Computed values

At the r2SCAN+D3(BJ) level, a 2D slab of monoclinic S5Se3Sn2V2 [Cm] (1-layer) shows a net magnetic moment of 0.17 μB per atom.
According to LDA, the (11-20) surface plane of rhombohedral PtU [R-3m] (4.3 Å slab) has a net magnetic moment of 0.94 μB per atom.
At the HSE12s level, Nb2FeB2 [P4/mbm] shows a net magnetic moment of 0.51 μB per atom.
At the HSE06 level, the (110) surface of RuCoCu2 [P4/mmm] (5.3 Å film) shows a net magnetic moment of 0.90 μB per atom.
At the r2SCAN+rVV10 level, a sheet of HfVSnS6 [Cm] (1 layer) shows a net magnetic moment of 0.11 μB per atom.
According to PBEsol, orthorhombic CoPd [Pmma] (remark: doubtful) has a net magnetic moment of 1.11 μB per atom. As measured, CoPd (alloy, Fm-3m) has a saturation moment per atom of 1.165 μB (magnetic induction).
At the LDA level, tetragonal C2FeSc [P4/nmm] shows a net magnetic moment of 0.25 μB per atom.
According to r2SCAN, MnAl4 [I4/m] has a net magnetic moment of 0.43 μB per atom.
According to optB86b-vdW, the (100) surface plane of tetragonal Fe2NiW [I-4m2] (7.2 Å slab) has a net magnetic moment of 0.93 μB per atom.
According to PBEsol+SOC, the (001) surface plane of cubic plutonium dodecaboride [Fm-3m] (3.7 Å slab) has a net magnetic moment of 0.32 μB per atom.
At the PBEsol level, the (001) surface plane of monoclinic BiGdO4 [P21/c] (7.7 Å slab) shows a net magnetic moment of 1.17 μB per atom.
At the PBEsol level, tetragonal BiO2Sm2 [I4/mmm] shows a net magnetic moment of 2.05 μB per atom.
According to PBEsol, L21 AlCo2Ti has a net magnetic moment of 0.24 μB per atom. As measured, AlCo2Ti (Fm-3m) has a saturation moment per atom of 0.1875 μB (5 K, SQUID magnetometry).
At the PBEsol level, the (010) surface plane of monoclinic MnPdTe4 [C2/m] (8.0 Å slab) shows a net magnetic moment of 0.53 μB per atom.
At the r2SCAN+rVV10 level, a 2D slab of rhombohedral I3Ni [R-3] (2-layer) shows a net magnetic moment of 0.25 μB per atom.
At the PBEsol+SOC level, the (001) surface plane of tetragonal Ni2Pt [I41/amd] (5.5 Å slab) shows a net magnetic moment of 0.61 μB per atom.
According to LDA, cubic AlFeMnNb [F-43m] has a net magnetic moment of 0.22 μB per atom.
According to HSE06, tetragonal AuNi [P4/nmm] has a net magnetic moment of 0.38 μB per atom.
At the PBEsol+SOC level, the (100) surface plane of tetragonal CeCoSb2 [P4/nmm] (6.5 Å slab) shows a net magnetic moment of 0.09 μB per atom.
At the PBEsol level, the (110) surface plane of cubic CrMo2W [F-43m] (6.5 Å slab) (remark: doubtful) shows a net magnetic moment of 0.18 μB per atom.
At the HISS level, the (101) surface plane of tetragonal F8Fe2Mn [I-42m] (8.7 Å slab) (remark: not the ground state) shows a net magnetic moment of 1.36 μB per atom.
At the sX-LDA level, tetragonal dysprosium orthovanadate [I41/a] (remark: doubtful) shows a net magnetic moment of 0.83 μB per atom.
At the PBEsol level, the (11-20) surface plane of rhombohedral AuCoO2 [R-3m] (4.3 Å slab) shows a net magnetic moment of 0.46 μB per atom.
According to HSE06, the (010) surface plane of monoclinic O4TaTi [P21/c] (9.4 Å slab) has a net magnetic moment of 0.17 μB per atom.